## Ge2Si3C5 (R3m), neutral Si vacancy (site 1 of 3), 40-atom cell, from the pure elements
MACE-MPA-0 (machine-learned potential) results
ΔEf: 4.44 eV

## Hg3Li (P63/mmc), (0001) surface, 7.2 Å film
PBE results
remark: doubtful
γ_surf: 0.35 J m-2

## Ni2CoFeB4 (Pm, No. 6), point defect Mn_Fe, 1 in 4
LDA results
average DOS within approximately ±0.4 eV of the Fermi level: 0.409 states/eV per atom

## VSe2, 2D form, under +1.6% of biaxial strain in its plane
r2SCAN results
remark: doubtful
WF: 5.02 eV

## Zn4CaSrP4 (C2/m, No. 12), (010) facet, 4.0 Å film
PET-OMAD-S (machine-learned potential) results
γ_surf: 0.76 J m-2

## Te3Se5 (Pm-3m, No. 221)
LAK results
remark: doubtful: the cell and its end members may not have kept one structure
enthalpy of mixing ΔH_mix with respect to pure Pm-3m tellurium and Pm-3m selenium: -17.42 meV/atom

## cadmoselite (CdSe), (10-10) facet, 7.4 Å film
r2SCAN results
valence band maximum below the vacuum level: 5.92 eV
measured: CdSe (P63mc): ionisation energy 6.62 eV (photoemission)

## GaInS2 (Pmn21, No. 31), point defect P_S (next to 2 Ga and 1 In), 1 in 16
PBE results
calculated widest DOS gap near the Fermi level EF: 1.014 eV
calculated gap between the highest occupied and lowest unoccupied levels: 0.000 eV

## MoW2S5Te (Cm, No. 8), 2D form, 2 layers
PBE results
calculated direct gap Eg,dir: 1.184 eV

## In2Ga2AsN3 (Fmm2)
PBEsol results
mixing energy relative to InGaAs2 and InGaN2 in the P-4m2 structure: 157.7 meV/atom

## β-Ge3N4 (P63/m)
PBE results
mean atomic volume: 12.9 Å³ per atom

## GeSi3 (P3m1, No. 156), point defect Al_Si (next to 1 Ge and 3 Si), 1 in 27
RPBE results
calculated widest DOS gap near the Fermi level EF: 0.466 eV
calculated gap between the highest occupied and lowest unoccupied levels: 0.000 eV

## FePd (R-3m)
PBE results
mean atomic volume: 14.0 Å³ per atom

## NbTiZrN3 (Imm2, No. 44), neutral point defect V_Ti, 30-atom cell, from the pure elements
PW91 results
remark: doubtful: it includes the strain energy of another functional's geometry
ΔEf: 2.39 eV

## SnGe3 (P3m1), neutral Ge interstitial, 36-atom cell, Sn-rich
PET-OMat-S (machine-learned potential) results
remark: doubtful: the cell, or its vacuum, may be too small for this result
ΔEf: 1.23 eV

## C14 YOs2 (P63/mmc)
LAK results
average DOS within approximately ±0.4 eV of the Fermi level: 0.843 states/eV per atom

## Ti2HfN3 (P-3m1, No. 164)
PBEsol results
compression modulus: 287 GPa

## WNbS3Se, 2D form
PBEsol results
remark: doubtful
average DOS within approximately ±0.4 eV of the Fermi level: 0.480 states/eV per atom

## Na2SO4-V
PBEsol results
static k value: 5.8
measured: static permittivity 7.9 (298 K)

## rocksalt AgCl (Fm-3m, No. 225)
PBE results
calculated energy gap: 0.90 eV
measured: band gap 3.2 eV (rock-salt, 300 K, indirect)

## Ta2BaLi2O7 (I4/mmm, No. 139), neutral point defect V_Li, 24-atom cell
PBE0 results
calculated gap between the highest occupied and lowest unoccupied levels: 0.000 eV

## CuCaP (P63/mmc, No. 194), neutral point defect V_Ca, 24-atom cell
r2SCAN results
average displacement of first-nearest-neighbor atoms away from the defect site: -0.019 Å
displacement d_max of the most displaced host atom: 0.076 Å

## Ni3CoSi8 (Pm-3m, No. 221), neutral point defect V_Ni, 24-atom cell
LDA results
average DOS within approximately ±0.4 eV of the Fermi level: 0.243 states/eV per atom

## fluorite-type MgF2
PBE+D3(BJ) results
calculated energy gap: 6.47 eV
measured: MgF2 (P42/mnm): band gap 12.2 eV

## CdCl2-type NiCl2 (R-3m), Se substituting for Cl, under -2% of biaxial strain in the (0001) plane, 12.5% Se
rev-vdW-DF2 results
lattice parameter a: 3.380 Å
lattice parameter c: 17.21 Å
mean distance between the dopant and its 3 nearest neighbours: 2.378 Å
volumetric strain based on volume per atom: 0.094 %

## Al2Ga2InSb5 (R3m, No. 160)
PBE results
lattice parameter a: 4.459 Å
lattice parameter c: 54.57 Å
mass density: 4.863 g/cm^3
mean distance to the closest neighbouring atom: 2.706 Å
minimum interatomic distance: 2.686 Å

## Al3Ga3N5P (P3m1, No. 156), point defect Mg_Al (site 2 of 3), 1 in 9
r2SCAN results
average DOS within approximately ±0.4 eV of the Fermi level: 0.034 states/eV per atom

## NaBi (P4/mmm), (101) surface, 11.3 Å film
LDA+SOC results
remark: doubtful
average DOS within approximately ±0.2 eV of the Fermi level: 0.385 states/eV per atom

## zincblende GaP (F-43m, No. 216)
PBE results
lattice parameter a: 5.501 Å
measured: a = 5.451 Å (zincblende, 300 K)

## Zn2Cd2S3Te (P3m1, No. 156), (11-20) facet, 8.1 Å film
PBEsol results
γ_surf: 0.18 J m-2

## Pd2SrP2 (I4/mmm, No. 139), (100) facet, 8.4 Å film
PBEsol results
WF: 3.80 eV

## MgNa4Te2BrCl (I4mm, No. 107)
PET-MAD-S 1.6 (machine-learned potential) results
compression modulus: 26 GPa